Computed values

DFT (LDA) run on TiSe in P6̄m2, No. 187 finished: D(E) averaged from about 0.4 eV below to about 0.4 eV above EF = 0.439 states/eV per atom
PBEsol+SOC run on Fe2Co2PtNi in P6mm, 1 + 1 superlattice finished: magnetic moment per atom = 1.53 μ_B/atom
SCAN run on HfTi₃ in P6₃/mmc, No. 194 finished: D(E) averaged from about 0.4 eV below to about 0.4 eV above EF = 1.139 states/eV per atom
DFT-r2SCAN run on LaSCl in P4/nmm, No. 129 finished: V/N = 23.9 Å3/atom; vs lab value: LaSCl (Pbcm): volume = 28.01 Å³/atom (diffraction)
DFT-r2SCAN run on RhIr₂Co₂ in P4/n, No. 85, 2 + 2 superlattice finished: D(E) averaged from about 0.4 eV below to about 0.4 eV above EF = 1.062 states/eV per atom, DOS spin polarization near EF = -20.96 %, largest atomic spin magnetic moment = 2.022 μB
DFT-HSE06 run on TaHfS₂Se₂ in Cm, No. 8 finished: D(E) averaged from about 0.4 eV below to about 0.4 eV above EF = 0.300 states/eV per atom
SevenNet-l3i5 (machine-learned potential) run on Sn₃InAlSr₂ in C2/m, No. 12, 2 + 2 superlattice finished: shear modulus (VRH average) = 10.28 GPa, Hill-averaged Young's modulus = 27.93 GPa, Poisson's ratio νH in the Hill approximation = 0.359, vL (polycrystal) = 2.940 km s⁻¹, shear sound speed (polycrystalline) = 1.379 km s⁻¹, θD from elastic constants = 149.5 K
PET-MAD-S 1.6 (machine-learned potential) run on Rh₃Pt₃Zr₄Hf₂ in Pmmn, No. 59, 2 + 2 superlattice finished: formation energy from the elements = -1.05 eV/atom
revTPSS run on Tl₂Zn₄NbTa in P4/mmm, No. 123, 1 + 1 superlattice (remark: doubtful: it includes the strain energy of another functional's geometry) finished: formation energy from the elements = 0.12 eV/atom
optPBE-vdW run on InScTe₂ in P6̄m2, No. 187, 4 + 4 superlattice finished: computed electronic band gap = 0.00 eV
HSE06+D3(BJ) run on Sn4S4Se3Te in P3m1 finished: computed electronic band gap = 0.00 eV
mTASK run on NaPoSeS in P2/c, No. 13, 2 + 2 superlattice (remark: doubtful) finished: D(E) averaged from about 0.4 eV below to about 0.4 eV above EF = 0.201 states/eV per atom